Calculated properties

With r2SCAN, we obtain for La4Ge2SSe (Imma) (Imma order with 62% unlike pairs) a volume per atom of 29.1 Å3/atom.
Calculations on InAl5P2As4 (P3m1) with PBEsol yield an absorption edge at α = 10 μm⁻¹ of 2.530 eV, a power reflection coefficient at 589 nm of 33.86 %, a refractive index n (λ = 589 nm) of 3.777, an extinction coefficient at 589 nm of 0.147, a refractive index n (λ = 193 nm) of 1.120 and an extinction coefficient at 193 nm of 2.591.
With r2SCAN, we obtain for Sc2O3 (C2/m) (+1.2% [001]/[010] shear strain) a hole effective mass (harmonic mean over directions) of 2.475 m₀, a strain energy E_s of 0.383 meV per atom and a shear component of the stress tensor of 0.839 GPa.
With HSE06, we obtain for CrAuS2 (P2/c) (remark: not the ground state) a hole effective mass (harmonic mean over directions) of 0.467 m₀ and a maximum local spin moment of 2.970 Bohr magnetons.
With r2SCAN, we obtain for SnInO3 (P-31m) an electron effective mass m* of 0.23 m₀.
Calculations on InAg2SbSe4 (I-4m2) (-1% isotropic strain within the (001) plane) with r2SCAN yield a lattice constant a of 5.599 Å, a unit-cell parameter c of 11.65 Å, a calculated density of 6.984 g/cm3, an average distance from each atom to its closest neighbor of 2.800 Å, a smallest first-neighbour distance of silver of 2.800 Å and a longest Ag bond length in the first coordination shell of 3.018 Å.
With r2SCAN, we obtain for Ag7Cu (Fm-3m) an E_form of 0.05 eV atom⁻¹.
Calculations on SnHfS3Se (Cm) with rev-vdW-DF2 yield a computed bandgap of 0.00 eV.
Calculations on WY2 (I4/mmm) with rMS-RPBEl yield a density of states within about 0.2 eV of the Fermi energy of 1.480 states/eV per atom and a mean Fermi velocity ⟨v_F⟩ of 3.335 10⁵ m/s.
Calculations on C3H12InN (R3m) (at 3 GPa) with LDA yield a hole effective mass (harmonic mean over directions) of 1.242 m₀.
Calculations on Sc2FeCo (P4/mmm) with LDA yield a density of states within about 0.2 eV of the Fermi energy of 1.008 states/eV per atom, a mean Fermi velocity ⟨v_F⟩ of 2.716 10⁵ m/s, a spin polarization P close to the Fermi level of -51.26 % and a maximum local spin moment of 0.548 Bohr magnetons.
Measurements on SnS (Pnma) find a volume of 24.31 Å³/atom (diffraction). Calculations on SnS (Pmn21) with rev-vdW-DF2 yield a volume per atom of 24.5 Å3/atom.
With rigid-ion Morse (force field), we obtain for Al2MgGeO6 (R3) a softest optical mode frequency at q = 0 (negative if unstable) of 223.1 cm^-1.
With LDA, we obtain for AgTcF6 (R-3) (remark: doubtful: it includes the strain energy of another functional's geometry) an E_form of -1.94 eV atom⁻¹.
With HSE06, we obtain for ZnHg2Se3 (P-3m1) (remark: doubtful: it includes the strain energy of another functional's geometry) an E_form of -0.22 eV atom⁻¹.
Experiment gives unstrained Ta2O5 (Pmmm) a volume of 12.73 Å³/atom (diffraction). Calculations on B-Ta2O5 (C2/c) (+1% biaxial strain in the (001) plane) with PBEsol yield a volume per atom of 12.1 Å3/atom.
Calculations on BiCl5 (P6_3/mmc) with rev-vdW-DF2 yield a volume per atom of 31.8 Å3/atom.
Calculations on AlTlCs2Cl6 (Fm-3m) (+1.5% isotropic strain within the (111) plane) with TASK yield a computed bandgap of 5.81 eV.
Calculations on GeSi5 (P2/c) with PBEsol yield a volume per atom of 20.4 Å3/atom.
Calculations on AlCuAgMn (F-43m) (+2% isotropic strain within the (001) plane) with mBEEF yield a total magnetic moment per atom of 0.99 μB/atom.
With PBEsol, we obtain for InMg2NaSe4 (Aem2) a calculated density of 3.717 g/cm3, an average distance from each atom to its closest neighbor of 2.582 Å, a lattice constant a of 8.567 Å, a b of 8.556 Å and a unit-cell parameter c of 12.24 Å.
Calculations on Al6Pt2CoRu (P3m1) with SevenNet-0 (machine-learned potential) yield a bulk modulus K of 140 GPa.
Calculations on RbK3Cl8F4 (I4/mmm) with LAK (remark: doubtful: it includes the strain energy of another functional's geometry) yield an E_form of -1.61 eV atom⁻¹.
With HSE06, we obtain for BaHfAs2O8 (P-3m1) a computed bandgap of 5.83 eV.
Calculations on In2Al5As4P3 (R3m) with N12 yield a hole effective mass (harmonic mean over directions) of 0.277 m₀.
With r2SCAN+rVV10, we obtain for Cu2CoAl4 (P4/mmm) a density of states within about 0.2 eV of the Fermi energy of 0.394 states/eV per atom.
Experiment gives unstrained Si (diamond, Fd-3m) a hole mass of 0.5 m_e (298 K). Calculations on hexagonal diamond Si (+2.25% [11-20]/[0001] shear strain) with r2SCAN yield a hole effective mass (harmonic mean over directions) of 0.269 m₀, a strain energy E_s of 1.706 meV per atom and a shear component of the stress tensor of 1.205 GPa.
With PBEsol, we obtain for NbMoHf (P4/nmm) a C33 of 231.3 GPa, a C44 of 13.34 GPa, a Poisson's ratio from the Hill-averaged bulk and shear moduli of 0.410, a longitudinal sound velocity v_l (polycrystalline) of 4.219 km/s, an aggregate shear-wave velocity V_S of 1.645 km/s and a Debye temperature from elastic wave velocities of 212.3 K.
Calculations on Au2CaGeS2Se2 (P2_12_12) with mBEEF yield an electron effective mass m* of 0.38 m₀.
With r2SCAN, we obtain for K4NiPdS4 (C2/m) a volume per atom of 23.4 Å3/atom.
Calculations on AlFeNi2 (Fm-3m) with TM yield a total magnetic moment per atom of 0.84 μB/atom.
With r2SCAN, we obtain for Ca2CuGe2 (C2/m) (+0.5% uniaxial strain along [100]) a density of states within about 0.2 eV of the Fermi energy of 0.302 states/eV per atom, a strain energy E_s of 0.112 meV per atom and a uniaxial stress (tension positive) of 0.475 GPa.